Simulation summary

Compound & Symmetry & System & Theory & Remark & Result & observed \\
\hline
wurtzite zinc(II) sulfide & - & -3.6% uniaxial strain along [11-20] & PET-OMAD-S (machine-learned potential) & - & volume 18.9 Å^3/atom & unstrained ZnS (P63mc): volume = 19.81 Å³/atom (diffraction) \\
Pu2C3-type yttrium sesquicarbide & - & +0.75% biaxial strain in the (001) plane & GGA-PBEsol & - & volume 13.7 Å^3/atom & - \\
SnSi11 & P3m1 & - & SevenNet-l3i5 (machine-learned potential) & - & E_form 0.09 eV per atom & - \\
Fe2CoNi & R-3m & - & LAK & - & magnetic moment per atom 2.03 Bohr magnetons per atom & - \\
Sc3In2N5 & R-3m & -1.5% biaxial strain in the (0001) plane & MACE-MPA-0+D3(BJ) (machine-learned potential) & - & lowest optical-branch frequency at the BZ center (negative for an imaginary mode) 82.56 cm-1 & - \\
Mg2SSe & P-4m2 & - & GGA-PBEsol & - & volume 24.3 Å^3/atom & - \\
Na2NiCl4 & I41/amd & spins alternating (001) planes & GGA-PBE & doubtful: it includes the strain energy of another functional's geometry & E − E(FM start) 4.37 meV per Ni atom & - \\
ZrSiC2 & P3m1 & +2% biaxial strain in the (0001) plane, other dimensions held & DFT-LDA & - & calculated band-gap energy 0.76 eV & - \\
chalcopyrite silver gallium diselenide & I-42d & - & GGA-PBEsol & - & calculated min. direct gap 0.229 eV & band gap = 1.8 eV (powder, optical band gap) \\
InGa5P6 & P3m1 & - & GGA-PBEsol & - & elastic modulus C13 36.24 GPa; elastic modulus C33 181.1 GPa; elastic modulus C44 38.42 GPa; ν (Hill average) 0.254; Vickers hardness (empirical model) 7.176 GPa; vL (polycrystal) 5.791 km s⁻¹ & - \\
HfSn4S10 & P-3m1 & - & PBE+D3(BJ) & - & volumetric mass density 4.828 g cm⁻³; mean nearest-neighbor separation 2.572 Å; length of lattice vector a 3.652 Å; lattice parameter c 28.99 Å; average distance from the Hf site to its 6 nearest neighbors 2.548 Å & - \\
2H delafossite copper gallium oxide & - & +3% biaxial strain in the (0001) plane & GGA-PBEsol & - & E_strained − E_unstrained 16.82 meV/atom; average in-plane stress (σxx + σyy)/2 (tensile > 0) 7.692 GPa & - \\
LiSiNO & Pca21 & -2.4% uniaxial strain along [010] & PBE+D3 & - & me* 0.49 m_e & - \\
Si5C3 & Pm & +1% uniaxial strain along [100] & MEAM (force field) & - & E_strained − E_unstrained 0.849 meV/atom; applied uniaxial stress (σ > 0 for tension) 2.156 GPa & - \\
GaS & R3m & on the lattice of GaSe & MS2 & - & me* 0.20 m_e & - \\
Sr2TiRuO6 & I4/m & +1% biaxial strain in the (001) plane, other dimensions held & MACE-MPA-0 (machine-learned potential) & - & E_strained − E_unstrained 2.630 meV/atom; average in-plane stress (σxx + σyy)/2 (tensile > 0) 3.317 GPa & - \\
MgBi2TiS6 & R3 & - & vdW-DF-cx & - & me* 1.08 m_e & - \\
silicon dioxide (SiO2) & I4_1/amd & - & rigid-ion Morse (force field) & doubtful: it relaxed to a cell whose proportions differ from the given one's by over 8% & energy per atom referenced to the P41212 structure 213.6 meV/atom & - \\
InGa2As3 & Imm2 & +3% uniaxial strain along [001] & GGA-PBE & - & length of lattice vector a 4.122 Å; b lattice parameter 12.38 Å; lattice parameter c 6.080 Å; volumetric mass density 5.127 g cm⁻³; mean nearest-neighbor separation 2.526 Å; shortest center-to-vertex distance in the In coordination polyhedron 2.658 Å & - \\
ScBi2SbTe6 & R3m & - & PBE+D3(BJ) & - & length of lattice vector a 4.268 Å; lattice parameter c 60.60 Å; volumetric mass density 7.034 g cm⁻³; mean nearest-neighbor separation 3.010 Å & - \\
CuGaAsCl & - & 2D slab, on the lattice of CuScAsCl & r²SCAN & - & DOS within ~0.2 eV of EF 0.566 states/eV per atom & - \\
LaYAlGaO6 & R3 & -1.5% biaxial strain in the (0001) plane & SevenNet-0+D3(BJ) (machine-learned potential) & - & volume 10.9 Å^3/atom & - \\
zinc-blende InP & F-43m & -2% biaxial strain in the (001) plane & GGA-PBE & - & volume 25.9 Å^3/atom & unstrained InP (F-43m): volume = 25.03 Å³/atom (diffraction) \\
Sc2AlP3 & P-6m2 & at 5 GPa & DFT-LDA & - & DOS within ~0.2 eV of EF 0.194 states/eV per atom & - \\
δ′-niobium mononitride & - & - & GGA-PBEsol & - & lowest optical-branch frequency at the BZ center (negative for an imaginary mode) 207.4 cm-1 & - \\
Sn2CSe6 & C222 & at 1.5 GPa & GGA-PBEsol & - & volume 31.1 Å^3/atom & - \\
In2PSb & P3m1 & -3.6% biaxial strain in the (10-10) plane & GGA-PBEsol & - & DOS within ~0.2 eV of EF 0.054 states/eV per atom; E_strained − E_unstrained 24.98 meV/atom; average in-plane stress (σxx + σyy)/2 (tensile > 0) -3.586 GPa & - \\
BZO (BaZrO3) & I4/mcm & - & GGA-PBEsol & - & calculated band-gap energy 3.11 eV & BaZrO3 (perovskite, Pm-3m): band gap = 5.0 eV (powder, optical spectroscopy) \\
Zn2STe & R3m & - & PBE0@PBE & - & calculated band-gap energy 1.87 eV & ZnS0.5Te0.5 (alloy): band gap = 2.36 eV \\
In3GaAs4 & Pmm2 & +2% biaxial strain in the (001) plane & SevenNet-0 (machine-learned potential) & - & E_strained − E_unstrained 4.329 meV/atom; average in-plane stress (σxx + σyy)/2 (tensile > 0) 1.204 GPa & - \\
Rb5PH2 & P4/mmm & - & PBE+D3(BJ) & without LO-TO splitting & highest optical phonon frequency at Γ 645 cm-1 & - \\
Co7Cu3 & P3m1 & - & PET-OMat-S (machine-learned potential) & - & elastic modulus C44 57.64 GPa & - \\